Simulation summary

derived from a Pourbaix diagram (r²SCAN, with tabulated energies of ions and oxides) gives HgMo3Se3 [P6_3/m] a largest driving force per Mo atom to decompose in water at pH 0 from −0.2 to 0.2 V of 1.09 eV.
derived from a Pourbaix diagram (r²SCAN, with tabulated energies of ions and oxides) predicts that NaMo3Se3 [P6_3/m] has a largest driving force per Mo atom to decompose in water at pH 0 from −0.2 to 0.2 V of 1.19 eV.
derived from a Pourbaix diagram (r²SCAN, with tabulated energies of ions and oxides) predicts that CuMo3S3 [P63/mmc] has a largest driving force per Mo atom to decompose in water at pH 0 from −0.2 to 0.2 V of 1.07 eV.